First-principles data

At the r²SCAN level, the point defect C_N (site 2 of 3) in monoclinic Hf₃Zr₂N₅ (C2/m, #12) (1-in-15 replacement) shows a lattice parameter a of 5.575 Å, a b of 3.224 Å, a lattice constant c of 13.31 Å, an average distance from the impurity site to the 6 nearest atoms of 2.253 Å and a relative change in volume per atom of 0.577 %.

According to GGA-PBE, orthorhombic TaNbP₂ (Imm2, #44) has a lattice parameter a of 3.334 Å, a b of 3.348 Å, a lattice constant c of 11.43 Å, a calculated density of 8.743 g/cm3, a mean distance to the closest neighbouring atom of 2.537 Å and a minimum distance between any two atoms of 2.536 Å.

At the GGA-PBEsol level, WP (P63mc) shows a lattice parameter a of 3.000 Å, a lattice constant c of 8.144 Å, a calculated density of 11.24 g/cm3, a mean distance to the closest neighbouring atom of 2.389 Å and a minimum distance between any two atoms of 2.389 Å. Experiment gives WP (MnP-type, Pnma) a density of 12.3 g/cm³.

At the PBE+D3(BJ) level, trigonal Mo₂S₂SeTe (P3m1, #156) shows a lattice parameter a of 3.265 Å and a lattice constant c of 12.66 Å.

At the GGA-PBE level, the point defect Cd_Al (next to 3 As and 1 P) in rhombohedral In₂Al₂P₃As (R3m, #160) (1-in-8 replacement) shows a lattice parameter a of 4.095 Å, a lattice constant c of 40.43 Å, an average distance from the impurity site to the 4 nearest atoms of 2.601 Å and a relative change in volume per atom of 1.199 %.

At the PBE+D3(BJ) level, AuCl (I41/amd) shows a lattice parameter a of 6.816 Å, a lattice constant c of 8.512 Å, a calculated density of 7.807 g/cm3, a mean distance to the closest neighbouring atom of 2.314 Å and a mean interatomic distance between chlorine and its 2 nearest neighbouring atoms of 2.314 Å. In the lab, it shows a = 6.734, c = 8.674 Å (single crystal) and a density of 7.6 g/cm³.

According to GGA-PBEsol, the point defect Bi_Ge (site 2 of 2) in tetragonal HfZrGe₂O₈ (I-4, #82) (1-in-4 replacement) has a lattice parameter a of 4.976 Å, a lattice constant c of 10.54 Å, an average distance from the impurity site to the 4 nearest atoms of 2.100 Å and a relative change in volume per atom of 5.598 %.

According to GGA-PBE, the point defect Hf_Zr (next to 6 C) in tetragonal Zr₂CN (P4/mmm, #123) (4.17% Hf-doped) has a lattice parameter a of 3.287 Å, a lattice constant c of 13.98 Å, an average distance from the impurity site to the 6 nearest atoms of 2.332 Å and a relative change in volume per atom of -0.148 %.

According to GGA-PBE, the point defect Sb_Ge (site 1 of 6) in trigonal SnSiGe₂ (P3m1, #156) (1-in-18 replacement) has a lattice parameter a of 4.209 Å, a lattice constant c of 20.57 Å, an average distance from the impurity site to the 4 nearest atoms of 2.747 Å and a relative change in volume per atom of 1.758 %.

At the GGA-PBE level, monoclinic BaZrAl₄Ge₄ (P2/m, #10) shows a lattice parameter a of 7.021 Å, a b of 4.267 Å, a lattice constant c of 7.395 Å and a lattice angle β of the conventional cell of 90.63 degrees.

According to GGA-PBE, the point defect Lu_Y in hexagonal La₃Y (P6₃/mmc, #194) (1-in-6 replacement) has a lattice parameter a of 7.504 Å, a lattice constant c of 5.984 Å, an average distance from the impurity site to the 12 nearest atoms of 3.704 Å and a relative change in volume per atom of -0.400 %.

At the GGA-PBE level, orthorhombic HfZrSi₂ (Pmc2₁, #26) shows a lattice parameter a of 3.796 Å, a b of 5.285 Å, a lattice constant c of 6.960 Å, a calculated density of 7.751 g/cm3, a mean distance to the closest neighbouring atom of 2.601 Å and a minimum distance between any two atoms of 2.473 Å.

According to r²SCAN, hexagonal Mg₂PCl (P-6m2, #187) has a lattice parameter a of 4.483 Å, a lattice constant c of 5.167 Å, a calculated density of 2.124 g/cm3, a mean distance to the closest neighbouring atom of 2.583 Å and a minimum distance between any two atoms of 2.583 Å.

At the GGA-PBE level, Co substituting for Pd in PdSe2 (Pa-3) (12.5% Co) shows a lattice parameter a of 6.215 Å, an average distance from the impurity site to the 6 nearest atoms of 2.437 Å and a relative change in volume per atom of -2.594 %.

At the GGA-PBEsol level, HfTa (R-3m) shows a lattice parameter a of 3.027 Å, a lattice constant c of 14.83 Å, a calculated density of 15.21 g/cm3, a mean distance to the closest neighbouring atom of 3.027 Å and a minimum distance between any two atoms of 3.027 Å.

At the GGA-PBE level, the point defect As_O (site 3 of 8) in triclinic SiO₂ (P1, #1) (1-in-16 replacement) shows a lattice parameter a of 4.885 Å, a b of 7.323 Å, a lattice constant c of 7.212 Å, an average distance from the impurity site to the 2 nearest atoms of 2.310 Å and a relative change in volume per atom of 2.317 %.